Relaxed structures from a DFT study of interstitial K in GeSe2 (I-42d)

They can include metastable forms and reference structures, such as a clean host or a free molecule. Learned potentials proposed many of the starting structures, and made any amorphous part.

A periodic cell (Ge16KSe32, atomic moments summing to 0.6 μB), relaxed in r2SCAN+rVV10 with forces of up to 0.13 eV/Å left:
49
Lattice="-11.5864 0 0 0 -11.5864 0 -5.7932 -5.7932 9.6418" pbc="T T T"
Ge -5.881 -5.444 0.465
Se -7.286 -7.571 0.923
Se -10.086 -10.21 0.98
Se -4.341 -10.254 1.067
Se -1.309 -7.265 1.131
Se -1.43 -1.502 1.131
Se -10.091 -4.352 1.256
Se -4.155 -3.855 1.333
Se -7.224 -1.449 1.294
Ge -11.488 -8.808 2.243
Ge -5.843 -8.816 2.269
Ge -11.561 -2.882 2.383
Ge -5.652 -2.651 2.59
Se -13.017 -10.21 3.393
Se -4.351 -7.339 3.399
Se -10.085 -7.421 3.508
Se -10.097 -13.032 3.597
Se -7.172 -10.307 3.582
Se -7.075 -4.276 3.583
Se -13.005 -4.256 3.662
Se -4.372 -12.813 3.971
Ge -2.809 -8.712 4.595
Ge -8.631 -8.842 4.709
Ge -8.677 -2.968 4.726
Ge -14.438 -14.386 4.878
Se -10.037 -4.753 5.559
Se -12.985 -7.21 5.76
Se -7.176 -7.416 5.915
Se -12.983 -12.867 5.993
Se -10.085 -10.193 6.005
Se -4.205 -10.011 5.982
Se -4.288 -4.318 6.019
Se -7.401 -13.211 6.204
Ge -14.538 -5.985 7.049
Ge -8.648 -5.981 7.072
Ge -14.365 -11.409 7.277
Ge -8.586 -11.432 7.324
K -10.957 -14.516 7.761
Se -6.881 -10.041 8.218
Se -7.269 -16.066 8.28
Se -16.013 -7.388 8.265
Se -10.162 -7.358 8.285
Se -15.78 -12.953 8.385
Se -12.933 -9.97 8.439
Se -13.248 -16.233 8.493
Se -9.691 -12.347 9.159
Ge -5.784 -5.892 9.512
Ge -17.269 -11.562 9.593
Ge -11.586 -5.964 9.592

A periodic cell (Ge16KSe32, charge -1), relaxed in r2SCAN+rVV10 with forces of up to 0.12 eV/Å left:
49
Lattice="-11.5864 0 0 0 -11.5864 0 -5.7932 -5.7932 9.6418" pbc="T T T"
Ge -5.827 -0.151 0.047
Ge -11.56 -5.478 0.126
Se -10.195 -10.116 0.83
Se -7.154 -7.156 0.98
Se -1.393 -7.191 1.022
Se -4.38 -10.145 1.088
Se -4.392 -4.367 1.291
Se -10.035 -4.253 1.437
Se -7.277 -1.472 1.371
Se -1.309 -1.51 1.423
Ge -11.59 -8.743 2.194
Ge -5.787 -8.629 2.219
Ge -5.905 -2.995 2.574
Ge -11.39 -2.785 2.708
Se -7.332 -10.051 3.274
Se -10.146 -7.281 3.341
Se -13.037 -10.145 3.436
Se -4.346 -7.266 3.498
Se -4.303 -13.104 3.597
Se -12.944 -4.307 3.665
Se -10.022 -12.972 3.935
Se -7.269 -4.242 3.951
Ge -8.683 -8.657 4.613
Ge -2.847 -8.681 4.693
Ge -14.472 -2.938 4.827
Ge -8.74 -14.393 5.514
Se -6.971 -12.173 5.732
Se -4.324 -10.157 5.84
Se -4.246 -4.633 5.827
Se -12.92 -7.272 5.865
Se -10.458 -4.82 5.893
Se -10.096 -9.923 5.999
Se -7.314 -7.281 5.95
Se -13.079 -13.125 6.137
Ge -14.391 -11.408 7.143
Ge -9.035 -6.122 7.131
Ge -8.477 -11.245 7.162
Ge -14.396 -5.968 7.175
K -6.062 -14.391 7.485
Se -9.937 -12.862 8.21
Se -12.838 -9.997 8.23
Se -15.952 -7.409 8.286
Se -13.104 -16.102 8.489
Se -10.321 -7.544 8.547
Se -7.692 -16.476 8.688
Se -15.647 -12.602 8.739
Se -7.291 -9.831 8.694
Ge -11.462 -11.508 9.487
Ge -5.801 -6.028 9.59

A periodic cell (Ge16KSe32, charge -1), relaxed in r2SCAN+rVV10 with forces of up to 0.12 eV/Å left:
49
Lattice="-11.5864 0 0 0 -11.5864 0 -5.7932 -5.7932 9.6418" pbc="T T T"
Ge -11.485 -0.125 0.041
Ge -5.869 -0.008 0.001
Se -4.295 -4.677 0.559
Se -10.081 -10.145 1.137
Se -1.337 -7.189 1.107
Se -4.497 -10.117 1.265
Se -7.234 -1.486 1.25
Se -1.257 -1.521 1.334
Se -7.439 -7.068 1.351
Se -9.95 -4.434 1.379
Ge -5.772 -3.264 2.071
Ge -11.571 -8.709 2.327
Ge -5.914 -8.55 2.351
Ge -11.406 -2.98 2.53
Se -3.963 -1.923 2.94
Se -13.104 -10.144 3.439
Se -7.531 -9.9 3.427
Se -4.383 -7.17 3.524
Se -10.309 -7.248 3.704
Se -12.807 -4.489 3.727
Se -7.119 -4.177 3.845
Se -10.12 -13.07 3.856
K -6.122 -12.258 4.518
Ge -2.893 -8.647 4.646
Ge -2.868 -3.083 4.676
Ge -8.882 -8.677 4.96
Ge -8.759 -14.53 5.15
Se -13.216 -12.972 5.755
Se -4.39 -9.988 5.904
Se -13.081 -7.25 5.956
Se -10.164 -4.64 6.031
Se -4.356 -4.389 5.977
Se -10.123 -10.296 6.096
Se -7.295 -7.338 6.087
Se -7.628 -13.346 6.831
Ge -14.608 -11.565 7.07
Ge -14.523 -5.853 7.228
Ge -8.676 -5.893 7.36
Ge -8.968 -11.54 7.923
Se -10.791 -13.38 8.09
Se -13.167 -10.167 8.279
Se -6.853 -9.956 8.305
Se -13.066 -15.955 8.369
Se -15.924 -13.005 8.38
Se -15.971 -7.358 8.351
Se -7.223 -16.074 8.585
Se -10.143 -7.295 8.581
Ge -11.862 -11.832 9.377
Ge -17.259 -11.44 9.619

A periodic cell (Ge16KSe32, charge -2, atomic moments summing to 0.7 μB), relaxed in r2SCAN+rVV10 with forces of up to 0.11 eV/Å left:
49
Lattice="-11.5864 0 0 0 -11.5864 0 -5.7932 -5.7932 9.6418" pbc="T T T"
Ge -11.619 -11.428 0.132
Ge -5.669 -5.811 0.155
Se -10.594 -4.029 0.655
Se -7.098 -1.394 1.13
Se -4.31 -10.198 1.222
Se -7.056 -7.446 1.189
Se -4.227 -4.334 1.342
Se -10.17 -10.088 1.433
Se -1.409 -7.291 1.373
Se -1.548 -1.194 1.366
Ge -11.716 -2.83 2.328
Ge -5.584 -2.689 2.406
Ge -5.79 -8.894 2.6
K -9.126 -5.741 2.57
Ge -11.703 -8.736 2.671
Se -10.005 -13.122 3.382
Se -4.184 -12.915 3.722
Se -13.31 -10.221 3.659
Se -4.387 -7.334 3.696
Se -12.998 -4.255 3.692
Se -6.884 -4.127 3.748
Se -7.33 -10.142 3.798
Se -10.524 -7.612 4.31
Ge -8.623 -14.425 4.8
Ge -14.421 -14.417 5.038
Ge -14.513 -8.697 4.976
Ge -8.651 -8.855 5.552
Se -10.561 -10.671 5.835
Se -6.998 -6.769 5.821
Se -12.842 -12.884 6.049
Se -4.426 -4.377 5.992
Se -10.056 -4.298 5.967
Se -7.317 -13.017 6.117
Se -13.121 -7.161 6.147
Se -4.287 -10.11 6.306
Ge -8.964 -11.611 7.164
Ge -8.486 -5.66 7.184
Ge -14.59 -5.715 7.306
Ge -14.343 -11.59 7.377
Se -7.53 -9.868 7.854
Se -10.023 -7.154 8.295
Se -13.033 -15.875 8.406
Se -7.297 -15.771 8.618
Se -15.753 -13.006 8.591
Se -15.974 -7.106 8.612
Se -12.983 -10.155 8.714
Se -9.928 -13.06 8.767
Ge -6.161 -11.614 9.286
Ge -11.5 -5.737 9.519

A periodic cell (Ge32KSe64, charge +1), relaxed in r2SCAN+rVV10:
97
Lattice="0 -11.5864 -9.6418 -11.5864 0 -9.6418 11.5864 0 -9.6418" pbc="T T T"
Se -1.489 -10.105 -25.279
Ge 2.833 -8.691 -24.126
Ge -2.918 -8.671 -24.047
Se 1.421 -10.135 -22.887
Se -4.364 -10.087 -22.819
Se -1.477 -7.252 -22.793
Ge -2.91 -5.794 -21.609
Se 4.329 -10.095 -20.569
Se -7.257 -10.164 -20.466
Se -1.455 -10.219 -20.458
Se 1.604 -7.228 -20.55
Se -4.374 -7.172 -20.321
Se -1.445 -4.415 -20.32
Ge 5.757 -11.487 -19.292
Ge 0.174 -5.841 -19.315
Se -1.053 -7.718 -18.479
Se -4.758 -3.868 -18.476
Se -4.396 -10.15 -18.087
Se -10.194 -10.105 -18.068
Se 7.234 -10.069 -18.101
Se 4.383 -7.215 -18.091
Se -1.425 -1.438 -18.081
Se 1.571 -10.405 -18.035
Se -7.321 -7.206 -18.007
Se 1.505 -4.38 -18.009
K -2.92 -5.808 -17.34
Ge 0.192 -8.906 -16.861
Ge -5.922 -8.795 -16.903
Ge 11.518 -8.665 -16.873
Ge 5.818 -8.637 -16.853
Ge 0.101 -2.798 -16.9
Se -7.405 -10.2 -15.729
Se -1.459 -10.204 -15.741
Se 4.378 -10.106 -15.667
Se 1.473 -7.319 -15.692
Se -10.214 -7.236 -15.652
Se 4.392 -4.357 -15.652
Se -7.294 -4.27 -15.7
Se -4.361 -1.384 -15.732
Se 1.577 -1.394 -15.717
Se 7.239 -7.208 -15.604
Se -4.608 -7.438 -15.462
Se -1.222 -4.161 -15.473
Ge -2.873 -8.766 -14.496
Ge 2.935 -2.902 -14.48
Ge -2.944 -2.827 -14.494
Ge 2.937 -8.709 -14.433
Ge 8.687 -2.921 -14.409
Se -7.239 -7.231 -13.379
Se -1.469 -7.222 -13.384
Se -4.352 -4.365 -13.378
Se 1.418 -4.359 -13.373
Se -4.311 -10.177 -13.282
Se 1.463 -10.141 -13.26
Se -7.281 -1.449 -13.263
Se -1.507 -1.411 -13.285
Se 4.312 -7.224 -13.226
Se -10.131 -4.367 -13.229
Se 4.345 -1.452 -13.249
Se 7.243 -4.334 -13.149
Ge -8.59 -5.767 -12.108
Ge -2.912 -5.798 -12.131
Ge 2.77 -5.825 -12.105
Ge 2.884 -0.001 -12.074
Ge -2.885 -11.582 -12.042
Ge -8.704 -0.005 -12.038
Ge -2.933 -0.009 -12.04
Se -1.454 -10.113 -10.865
Se 1.341 -7.267 -10.894
Se -4.348 -7.237 -10.923
Se -1.477 -4.358 -10.922
Se 4.162 -4.363 -10.904
Se -7.164 -4.327 -10.891
Se -4.368 -1.479 -10.869
Se 1.439 -1.493 -10.929
Se -10.155 -1.429 -10.827
Se 7.224 -1.371 -10.816
Ge -0.014 -11.547 -9.659
Ge -5.753 -5.788 -9.669
Ge -0.069 -5.806 -9.671
Ge 5.598 -5.745 -9.671
Ge 0.014 -0.101 -9.651
Ge -5.806 -0.045 -9.66
Se 1.382 -4.374 -8.457
Se -1.466 -1.515 -8.457
Se -1.514 -7.23 -8.446
Se -4.307 -4.36 -8.45
Se -7.213 -1.485 -8.423
Se 4.201 -1.181 -8.389
Ge -0.05 -2.953 -7.215
Ge -5.752 -2.929 -7.231
Ge 5.581 -2.682 -7.217
Se -1.475 -4.382 -5.97
Se -4.33 -1.488 -5.998
Se 1.389 -1.487 -6.024
Ge 2.833 -2.884 -4.792
Se -1.455 -1.499 -3.545

A periodic cell (Ge32KSe64, charge -1), relaxed in r2SCAN+rVV10:
97
Lattice="0 -11.5864 -9.6418 -11.5864 0 -9.6418 11.5864 0 -9.6418" pbc="T T T"
Se -1.518 -10.17 -25.43
Ge -2.871 -8.735 -24.12
Ge 2.855 -8.642 -24.095
Se 1.405 -10.122 -22.926
Se -1.457 -7.271 -22.902
Se -4.305 -10.123 -22.849
Ge -2.85 -11.582 -21.684
Ge 2.844 -11.535 -21.663
Ge -2.948 -5.918 -21.661
Ge 2.869 -5.798 -21.643
Se -7.186 -10.255 -20.612
Se -1.35 -4.527 -20.565
Se -1.476 -10.141 -20.398
Se 4.256 -10.085 -20.45
Se -4.412 -7.297 -20.438
Se 1.539 -7.297 -20.361
Ge 5.641 -11.565 -19.198
Ge -5.962 -5.934 -19.198
Ge 0.063 -5.872 -19.204
K -3.088 -2.942 -18.57
Se -7.37 -7.601 -18.267
Se 7.212 -10.075 -18.208
Se -9.987 -9.872 -18.165
Se 1.512 -4.293 -18.164
Se 4.414 -7.184 -18.088
Se -4.373 -10.241 -18.036
Se 1.419 -10.193 -18.017
Se -1.432 -7.224 -17.973
Se -1.015 -0.998 -17.889
Se -4.91 -4.86 -17.438
Ge -5.862 -8.794 -16.884
Ge 5.843 -8.654 -16.9
Ge 0.201 -2.794 -16.878
Ge -0.002 -8.734 -16.819
Ge -5.999 -2.874 -16.257
Se -3.879 -1.103 -15.934
Se -7.893 -4.604 -15.839
Se -1.359 -4.161 -15.76
Se 4.397 -10.117 -15.726
Se -4.365 -7.352 -15.714
Se 1.461 -7.264 -15.672
Se -10.103 -7.147 -15.692
Se -7.273 -10.16 -15.559
Se -1.422 -10.186 -15.614
Se 7.267 -7.252 -15.641
Se 4.401 -4.342 -15.634
Se 1.638 -1.399 -15.649
Ge -2.801 -2.62 -14.59
Ge -2.92 -8.745 -14.478
Ge 2.955 -8.686 -14.507
Ge 8.67 -2.958 -14.407
Ge 2.99 -2.877 -14.416
Se -4.337 -4.194 -13.572
Se -7.235 -1.62 -13.545
Se -1.517 -7.167 -13.395
Se 1.559 -10.194 -13.336
Se 4.344 -7.226 -13.257
Se 1.482 -4.315 -13.298
Se -4.309 -10.154 -13.209
Se -7.285 -7.254 -13.196
Se 7.232 -4.377 -13.154
Se -1.343 -1.456 -13.12
Se 4.345 -1.432 -13.134
Se -10.265 -4.292 -12.945
Ge -2.981 -5.667 -12.275
Ge -8.538 -0.118 -12.26
Ge 2.871 -5.787 -12.07
Ge -2.858 -11.582 -12.023
Se -4.353 -7.138 -11.007
Se -1.514 -4.316 -11
Se -10.044 -1.415 -10.961
Se 7.026 -1.301 -11.007
Se -1.383 -10.107 -10.894
Se 1.369 -7.213 -10.938
Se -7.228 -4.333 -10.872
Se -4.322 -1.481 -10.913
Se 4.274 -4.399 -10.757
Se 1.433 -1.424 -10.821
Ge 0.305 -11.383 -9.78
Ge -0.136 -5.79 -9.751
Ge -5.754 -5.749 -9.695
Ge -5.761 -0.071 -9.687
Ge -0.037 -0.029 -9.595
Se -1.486 -7.267 -8.488
Se 1.306 -4.38 -8.522
Se -4.309 -4.333 -8.456
Se -1.522 -1.487 -8.465
Se 4.376 -1.55 -8.398
Se -7.206 -1.48 -8.446
Ge 0.008 -8.637 -7.214
Ge -5.759 -2.914 -7.229
Ge -0.104 -2.947 -7.249
Se -1.52 -4.402 -6.016
Se -4.343 -1.491 -5.962
Se 1.25 -1.522 -5.957
Ge 2.667 -3.082 -4.845
Se -1.464 -1.514 -3.551

A periodic cell (Ge32KSe64, atomic moments summing to 0.6 μB), relaxed in r2SCAN+rVV10:
97
Lattice="0 -11.5864 -9.6418 -11.5864 0 -9.6418 11.5864 0 -9.6418" pbc="T T T"
Se -1.472 -10.111 -25.389
Ge 2.851 -8.691 -24.092
Se -4.327 -10.155 -22.925
Se 1.397 -10.156 -22.922
Se -1.493 -7.273 -22.893
Ge 2.838 -11.571 -21.677
Ge -2.972 -5.903 -21.67
Ge 2.882 -5.803 -21.673
Se -7.193 -10.211 -20.577
Se -1.311 -4.538 -20.634
Se -1.491 -10.16 -20.459
Se 4.225 -10.079 -20.473
Se -4.412 -7.315 -20.446
Se 1.548 -7.308 -20.406
Ge 5.644 -11.525 -19.245
Ge -5.998 -5.978 -19.244
Ge 0.067 -5.891 -19.245
K -3.021 -2.955 -18.687
Se 7.199 -10.108 -18.152
Se -10.013 -9.882 -18.168
Se -7.4 -7.572 -18.203
Se 1.5 -4.306 -18.188
Se -4.371 -10.231 -18.056
Se 1.401 -10.193 -18.058
Se 4.391 -7.202 -18.103
Se -1.439 -7.243 -18.033
Se -1.046 -1.001 -17.81
Se -4.875 -4.849 -17.535
Ge -5.861 -8.805 -16.884
Ge -0.015 -8.737 -16.851
Ge 5.811 -8.655 -16.891
Ge 0.192 -2.829 -16.88
Ge -6.024 -2.885 -16.552
Se -4.076 -1.315 -15.919
Se -1.379 -4.228 -15.8
Se 4.36 -10.111 -15.719
Se -4.382 -7.352 -15.709
Se 1.436 -7.265 -15.695
Se 7.242 -7.237 -15.658
Se -7.727 -4.485 -15.748
Se -7.279 -10.185 -15.583
Se -1.439 -10.183 -15.643
Se -10.155 -7.199 -15.633
Se 4.404 -4.359 -15.65
Se 1.622 -1.435 -15.65
Ge -2.834 -2.763 -14.576
Ge -2.915 -8.739 -14.488
Ge 2.916 -8.68 -14.506
Ge 8.688 -8.708 -14.489
Ge 2.991 -2.905 -14.427
Ge 8.654 -2.943 -14.411
Se -4.336 -4.268 -13.484
Se -1.496 -7.193 -13.384
Se -7.275 -1.561 -13.44
Se 1.509 -10.164 -13.313
Se 4.32 -7.227 -13.27
Se 1.462 -4.318 -13.306
Se -4.322 -10.144 -13.232
Se -7.286 -7.26 -13.245
Se 7.213 -4.359 -13.157
Se -1.386 -1.451 -13.237
Se 4.345 -1.457 -13.145
Se -10.258 -4.32 -13.031
Ge -2.949 -5.731 -12.213
Ge 2.846 -5.793 -12.087
Ge -2.878 -0.012 -12.09
Ge -2.876 -11.566 -12.035
Se -4.351 -7.181 -10.965
Se -1.505 -4.322 -10.971
Se 7.001 -1.294 -11.029
Se -1.426 -10.104 -10.862
Se 1.37 -7.214 -10.917
Se -7.219 -4.342 -10.893
Se -4.34 -1.483 -10.934
Se -10.07 -1.399 -10.914
Se 4.269 -4.413 -10.783
Se 1.4 -1.447 -10.848
Ge 0.239 -11.393 -9.743
Ge -5.764 -5.765 -9.692
Ge -0.103 -5.774 -9.725
Ge -5.769 -0.065 -9.692
Ge -0.057 -0.034 -9.626
Se -1.489 -7.231 -8.474
Se 1.326 -4.362 -8.476
Se -4.321 -4.338 -8.467
Se -7.209 -1.484 -8.457
Se -1.526 -1.484 -8.461
Se 4.296 -1.499 -8.479
Ge 0.002 -8.621 -7.249
Ge -5.763 -2.915 -7.236
Ge -0.106 -2.929 -7.233
Se -1.518 -4.39 -6
Se -4.357 -1.48 -5.972
Se 1.264 -1.481 -5.969
Ge 2.681 -2.987 -4.803
Se -1.481 -1.513 -3.536
Ge 2.994 -0.048 -2.55

A periodic cell (Ge32KSe64, charge -3), relaxed in r2SCAN+rVV10:
97
Lattice="0 -11.5864 -9.6418 -11.5864 0 -9.6418 11.5864 0 -9.6418" pbc="T T T"
Ge 0.039 -8.65 -26.389
Se -1.515 -10.226 -25.402
Ge -2.855 -8.801 -24.087
Ge 2.844 -8.656 -23.99
Se 1.348 -10.143 -22.892
Se -4.298 -10.15 -22.784
Se -1.466 -7.337 -22.836
Ge -2.984 -5.953 -21.646
Ge 2.851 -5.824 -21.525
Se -7.129 -10.235 -20.603
Se -1.416 -4.562 -20.502
Se -4.446 -7.307 -20.4
Se -1.474 -10.2 -20.326
Se 4.137 -10.235 -20.346
Se 1.508 -7.323 -20.252
Ge -5.967 -5.876 -19.192
Ge -0.014 -5.911 -19.136
K -3.208 -2.751 -18.682
Se 7.207 -10.28 -18.385
Se -7.397 -7.531 -18.245
Se 1.417 -4.283 -18.157
Se 4.488 -7.292 -18.08
Se -1.053 -0.888 -18.092
Se -4.399 -10.205 -17.97
Se 1.377 -10.243 -17.951
Se -9.893 -9.915 -17.909
Se -1.478 -7.279 -17.88
Se -4.848 -4.838 -17.454
Ge 5.941 -8.833 -16.992
Ge 0.081 -2.69 -17.005
Ge -5.896 -8.736 -16.836
Ge 5.849 -2.908 -16.793
Ge -0.054 -8.804 -16.726
Ge -5.994 -2.932 -16.176
Se -3.923 -1.081 -15.917
Se 4.438 -10.182 -15.759
Se -1.431 -4.092 -15.85
Se 7.289 -7.38 -15.688
Se 1.478 -7.321 -15.681
Se -7.866 -4.695 -15.706
Se 4.337 -4.355 -15.678
Se 1.542 -1.39 -15.728
Se -4.357 -7.392 -15.631
Se -1.442 -10.238 -15.472
Se -7.255 -10.126 -15.483
Se -10.113 -7.139 -15.549
Ge -2.843 -2.607 -14.587
Ge 3.041 -8.704 -14.542
Ge 2.841 -2.925 -14.504
Ge -8.893 -3.141 -14.386
Ge -3.015 -8.86 -14.311
Ge 8.74 -2.917 -14.277
Se -1.566 -7.15 -13.457
Se -4.347 -4.19 -13.524
Se -7.197 -1.672 -13.471
Se 1.65 -10.232 -13.403
Se 4.356 -7.209 -13.268
Se 1.422 -4.394 -13.328
Se 7.241 -4.475 -13.243
Se 4.206 -1.48 -13.25
Se -1.362 -1.497 -13.094
Se -4.285 -10.273 -12.991
Se -7.302 -7.321 -13.03
Se -10.265 -4.285 -12.815
Ge -2.961 -5.67 -12.249
Ge -8.488 -0.122 -12.229
Ge 2.852 -5.809 -12.021
Ge -2.848 -0.035 -11.988
Ge 2.768 -0.022 -12.018
Ge 8.718 -0.006 -11.405
Se -0.914 -9.755 -11.091
Se 6.545 -1.644 -11.134
Se 1.285 -7.331 -11.027
Se -4.327 -7.142 -10.975
Se -1.489 -4.369 -10.928
Se 4.351 -4.341 -10.855
Se -7.236 -4.364 -10.756
Se -4.314 -1.496 -10.823
Se 1.373 -1.516 -10.814
Se -9.971 -1.314 -10.84
Ge 0.392 -11.135 -9.813
Ge -0.105 -5.888 -9.723
Ge -5.719 -5.778 -9.63
Ge 5.525 -0.266 -9.581
Ge -5.755 -0.052 -9.629
Ge -0.04 -0.11 -9.535
Se 1.349 -4.442 -8.527
Se -4.296 -4.356 -8.368
Se -1.491 -1.565 -8.368
Se -7.181 -1.484 -8.397
Se -1.455 -7.246 -8.342
Se 4.232 -1.544 -8.107
Ge -0.067 -3.058 -7.182
Se -1.551 -4.436 -5.963
Se 1.257 -1.612 -5.881
Se -4.359 -1.502 -5.843
Se -1.534 -1.54 -3.316

A periodic cell (Ge32KSe64, charge -2, atomic moments summing to 0.6 μB), relaxed in r2SCAN+rVV10:
97
Lattice="0 -11.5864 -9.6418 -11.5864 0 -9.6418 11.5864 0 -9.6418" pbc="T T T"
Se -1.53 -10.187 -25.453
Ge -2.863 -8.757 -24.13
Ge 2.844 -8.638 -24.045
Se 1.351 -10.124 -22.941
Se -1.465 -7.286 -22.894
Se -4.304 -10.118 -22.837
Ge -2.853 -11.584 -21.678
Ge 2.776 -11.558 -21.682
Ge -2.975 -5.93 -21.668
Ge 2.848 -5.803 -21.593
Ge 8.742 -11.585 -21.348
Se -7.149 -10.226 -20.627
Se -1.408 -4.535 -20.531
Se -1.479 -10.155 -20.378
Se 4.14 -10.138 -20.403
Se -4.442 -7.312 -20.449
Se 1.505 -7.304 -20.321
Ge -5.963 -5.918 -19.205
Ge 0.008 -5.886 -19.182
K -3.221 -2.764 -18.721
Se 7.199 -10.186 -18.354
Se -7.381 -7.568 -18.252
Se 1.446 -4.275 -18.183
Se 4.459 -7.239 -18.11
Se -1.052 -0.925 -18.06
Se -4.389 -10.215 -18.016
Se 1.388 -10.213 -17.998
Se -9.921 -9.9 -18.02
Se -1.465 -7.244 -17.929
Se -4.858 -4.834 -17.486
Ge 5.909 -8.743 -16.982
Ge 0.11 -2.722 -16.987
Ge -5.87 -8.761 -16.858
Ge -0.038 -8.768 -16.784
Ge -11.557 -8.633 -16.819
Ge -5.998 -2.901 -16.241
Se -3.91 -1.065 -15.962
Se -1.429 -4.1 -15.852
Se 4.433 -10.14 -15.771
Se -7.876 -4.644 -15.787
Se -4.362 -7.361 -15.669
Se 1.471 -7.288 -15.705
Se 7.287 -7.306 -15.705
Se 4.355 -4.327 -15.686
Se 1.562 -1.385 -15.721
Se -10.111 -7.133 -15.626
Se -1.435 -10.204 -15.543
Se -7.253 -10.13 -15.51
Ge 3.003 -8.69 -14.558
Ge -2.837 -2.585 -14.619
Ge 2.88 -2.898 -14.492
Ge -2.965 -8.794 -14.393
Ge -8.908 -3.104 -14.449
Ge 8.71 -2.934 -14.353
Se -4.344 -4.177 -13.574
Se -7.214 -1.64 -13.526
Se 1.615 -10.202 -13.393
Se -1.537 -7.132 -13.446
Se 4.358 -7.209 -13.295
Se 1.426 -4.362 -13.338
Se 7.228 -4.421 -13.214
Se 4.237 -1.463 -13.209
Se -4.28 -10.201 -13.09
Se -7.3 -7.283 -13.111
Se -1.359 -1.453 -13.141
Se -10.277 -4.282 -12.898
Ge -2.965 -5.64 -12.283
Ge -8.499 -0.105 -12.264
Ge 2.862 -5.794 -12.093
Se 6.679 -1.422 -11.173
Se -1.051 -9.89 -11.072
Se 1.345 -7.242 -10.985
Se -4.337 -7.112 -11.015
Se -1.493 -4.316 -10.98
Se -4.321 -1.472 -10.891
Se -9.979 -1.352 -10.912
Se 4.284 -4.389 -10.803
Se -7.247 -4.334 -10.826
Se 1.377 -1.458 -10.84
Ge 0.374 -11.236 -9.824
Ge -0.113 -5.809 -9.747
Ge -5.741 -5.748 -9.685
Ge -5.759 -0.049 -9.675
Ge -0.055 -0.06 -9.575
Ge 5.536 -0.109 -9.597
Se 1.325 -4.374 -8.534
Se -1.457 -7.233 -8.428
Se -4.312 -4.33 -8.43
Se -7.194 -1.468 -8.435
Se -1.522 -1.512 -8.421
Se 4.271 -1.542 -8.255
Ge -0.101 -2.987 -7.22
Ge -5.746 -2.891 -7.2
Se -1.545 -4.42 -6.014
Se 1.244 -1.557 -5.921
Se -4.358 -1.485 -5.895
Se -1.496 -1.528 -3.447

A periodic cell (Ge32KSe64, charge +1), relaxed in r2SCAN+rVV10:
97
Lattice="0 -11.5864 -9.6418 -11.5864 0 -9.6418 11.5864 0 -9.6418" pbc="T T T"
Se -1.449 -10.107 -25.396
Ge 2.891 -8.693 -24.102
Se -4.367 -10.22 -22.975
Se 1.412 -10.138 -22.938
Se -1.49 -7.353 -22.922
Ge 2.813 -11.578 -21.684
Ge -2.901 -5.936 -21.693
Se -1.074 -4.671 -20.812
Se -7.205 -10.179 -20.489
Se -1.49 -10.196 -20.513
Se 4.121 -10.041 -20.43
Se -4.339 -7.323 -20.419
Se 1.663 -7.347 -20.436
Ge 5.617 -11.43 -19.262
Ge 0.169 -5.959 -19.264
Se 1.514 -4.327 -18.163
Se -4.346 -10.211 -18.064
Se 1.399 -10.183 -18.095
Se 7.183 -10.113 -18.098
Se -10.036 -9.921 -18.136
Se -7.349 -7.456 -18.129
Se -1.397 -7.27 -18.093
Se 4.386 -7.201 -18.092
Se -4.639 -4.708 -17.79
Se -1.152 -1.08 -17.777
Ge -5.816 -8.778 -16.88
Ge 0.001 -8.743 -16.856
Ge 5.785 -8.643 -16.857
Ge 0.128 -2.892 -16.884
Ge 5.83 -2.907 -16.829
Se -4.352 -7.278 -15.754
Se -1.461 -4.309 -15.845
Se -4.344 -1.492 -15.838
Se -1.463 -10.143 -15.65
Se 4.338 -10.115 -15.698
Se 1.444 -7.27 -15.693
Se -7.349 -4.319 -15.658
Se 1.548 -1.485 -15.652
Se -7.254 -10.176 -15.622
Se -10.141 -7.209 -15.615
Se 7.246 -7.242 -15.648
Se 4.415 -4.361 -15.608
Ge -2.899 -2.9 -14.564
Ge 8.66 -8.753 -14.504
Ge 2.894 -8.692 -14.475
Ge -2.874 -8.632 -14.503
Ge 2.946 -2.927 -14.428
Ge 8.685 -2.903 -14.368
Se -4.335 -4.343 -13.361
Se -1.465 -1.454 -13.364
Se 1.47 -10.136 -13.253
Se -4.311 -10.031 -13.276
Se -7.213 -7.247 -13.303
Se -1.433 -7.164 -13.335
Se 4.316 -7.245 -13.254
Se 1.439 -4.343 -13.284
Se -7.239 -1.451 -13.294
Se -10.106 -4.34 -13.178
Se 4.307 -1.461 -13.173
Se 7.272 -4.34 -13.089
Ge 2.941 -11.579 -12.084
Ge -2.904 -11.456 -12.05
Ge -2.886 -5.753 -12.107
Ge 2.844 -5.808 -12.082
Ge -2.915 -0.048 -12.106
Ge -8.614 -5.81 -12.046
Se 6.859 -1.138 -11.164
Se -4.315 -7.191 -10.877
Se 1.4 -7.209 -10.852
Se -7.177 -4.339 -10.869
Se -1.461 -4.302 -10.89
Se -4.342 -1.499 -10.893
Se 1.373 -1.462 -10.87
Se -1.468 -10.068 -10.775
Se 4.31 -4.411 -10.833
Se -10.114 -1.387 -10.838
Ge 0.156 -11.414 -9.662
Ge 5.633 -5.969 -9.662
Ge -0.034 -5.74 -9.658
K 8.697 -2.893 -9.686
Ge -5.766 -0.061 -9.657
Ge -5.734 -5.756 -9.635
Ge -0.066 -0.045 -9.633
Se 4.271 -1.471 -8.515
Se -1.454 -7.174 -8.42
Se -4.299 -4.329 -8.4
Se 1.398 -4.317 -8.416
Se -7.2 -1.479 -8.414
Se -1.503 -1.467 -8.396
Ge 0.016 -8.609 -7.239
Ge -0.048 -2.895 -7.186
Ge 5.66 -2.91 -7.243
Se 1.366 -1.442 -5.962
Se -1.457 -4.34 -5.927
Se -4.347 -1.464 -5.924
Ge 2.843 -2.874 -4.791
Se -1.49 -1.463 -3.449
